{"formula": "AgSnCl7", "sg": "C2/m", "xc": "r2SCAN+rVV10", "maximum local magnetic moment [μ_B]": 0.58, "saturation magnetisation μ_0M_s [T]": 0.00, "energy by which FM order is favored over the best competing order [meV per magnetic atom]": -9}
{"formula": "SrLu2O4", "sg": "Fd-3m, no. 227", "xc": "HSE06", "computed bandgap [eV]": 4.9}
{"formula": "MgP4", "sg": "P21/c", "xc": "HSE06", "computed minimum vertical gap between the valence and conduction bands [eV]": 1.33}
{"formula": "Tl2SiF6", "sg": "Fm-3m, no. 225", "xc": "r2SCAN", "mean atomic volume [Å3/atom]": 17}
{"formula": "ordered Na0.5Li0.5BF4", "sg": "P21/c, no. 14", "xc": "r2SCAN0", "formation enthalpy [eV per atom]": -3.3}
{"formula": "6R-PbI2", "xc": "vdW-DF-cx", "crystallographic density D_x [g/cm^3]": 6.08, "energy relative to competing phases [meV per atom]": -609, "experiment": "PbI2 (hexagonal, P-3m1): density = 6160 kg/m³ (298 K)"}
{"formula": "LiRhIn2", "sg": "Fm-3m", "xc": "r2SCAN", "total magnetic moment per atom [μB/atom]": 0.0}
{"formula": "NaFePdF6", "sg": "R3", "xc": "r2SCAN+rVV10", "crystallographic density D_x [g/cm^3]": 4.07, "energy relative to competing phases [meV per atom]": 32, "cohesive energy E_c [eV per atom]": 4.06}
{"formula": "NdRh6InB2", "sg": "P4/mmm, no. 123", "xc": "r2SCAN", "remark": "4f levels left out", "computed bandgap [eV]": 0.0}
{"formula": "CsBaCrF6", "sg": "P63mc, no. 186", "xc": "r2SCAN+U", "crystallographic density D_x [g/cm^3]": 4.94, "energy relative to competing phases [meV per atom]": 28}
{"formula": "K4CrAgAs2", "sg": "Pmma, no. 51", "xc": "r2SCAN", "crystallographic density D_x [g/cm^3]": 3.22, "energy relative to competing phases [meV per atom]": 48, "cohesive energy E_c [eV per atom]": 2.33}
{"formula": "CrGeSbO6", "sg": "P42nm, no. 102", "xc": "r2SCAN+U", "mean atomic volume [Å3/atom]": 10}
{"formula": "Ca2PI", "sg": "R-3m", "xc": "PBE", "crystallographic density D_x [g/cm^3]": 3.29, "energy relative to competing phases [meV per atom]": -57, "cohesive energy E_c [eV per atom]": 3.58}
{"formula": "VCrPt2", "sg": "P4/mmm, no. 123", "xc": "PBEsol", "crystallographic density D_x [g/cm^3]": 14.92, "Fermi-level density of states [per eV per atom]": 0.67}
{"formula": "Mn2SiO4", "sg": "Pnma", "xc": "r2SCAN+U", "largest altermagnetic splitting between spin-up and spin-down bands [eV]": 0.19, "average altermagnetic spin splitting [eV]": 0.018, "stabilization energy of the best altermagnetic state over the best non-altermagnetic state [meV per magnetic atom]": 2.2}
{"formula": "Cs2NiAs2", "sg": "P21/c", "xc": "r2SCAN", "crystallographic density D_x [g/cm^3]": 3.92, "energy relative to competing phases [meV per atom]": 210, "cohesive energy E_c [eV per atom]": 2.69, "Fermi-level density of states [per eV per atom]": 0.49}
{"formula": "KLi2As", "sg": "Pmmn", "xc": "HSE06", "total magnetic moment per atom [μB/atom]": 0.0}
{"formula": "RbRa3Co4O12", "sg": "Pmm2, no. 25", "xc": "r2SCAN+U", "remark": "the magnetic order is undecided", "maximum local magnetic moment [μ_B]": 1.06, "saturation magnetisation μ_0M_s [T]": 0.01, "unsigned degree of spin polarisation at E_F [%]": 7, "energy by which FM order is favored over the best competing order [meV per magnetic atom]": -2}
{"formula": "Na2VIO7", "sg": "Pmna", "xc": "r2SCAN+U", "computed minimum vertical gap between the valence and conduction bands [eV]": 3.02}
{"formula": "SnBr2", "sg": "Pmn21, no. 31", "xc": "r2SCAN", "mean atomic volume [Å3/atom]": 36}
{"formula": "K6PBr3", "sg": "R-3, no. 148", "xc": "r2SCAN", "total magnetic moment per atom [μB/atom]": 0.0}
{"formula": "dolomite-type SrMg(CO3)2", "xc": "r2SCAN", "crystallographic density D_x [g/cm^3]": 3.36, "energy relative to competing phases [meV per atom]": 10, "cohesive energy E_c [eV per atom]": 5.91}
{"formula": "Ni2ZnB", "sg": "Cmcm, no. 63", "case": "spin polarization neglected", "xc": "r2SCAN", "B_0 [GPa]": 172}
{"formula": "aragonite-type PbCO3", "xc": "a Pourbaix diagram (r2SCAN+rVV10, with tabulated energies of ions and oxides)", "highest proportion of atoms, excluding oxygen and hydrogen, that pass into solution or the gas phase between pH 5 and 9 and between 0.6 and 1 V [%]": 100, "volume ratio of oxygen-containing solid products to the parent phase at its least stable point within pH 5 to 9 and 0.6 to 1 V": 0.0, "max. ΔG_pbx (pH 5 to 9, 0.6 to 1 V) [eV per atom]": 0.03, "decimal logarithm of the peak solubility in mol/kg for 5 ≤ pH ≤ 9 and 0.6 V ≤ E ≤ 1 V": -4.8}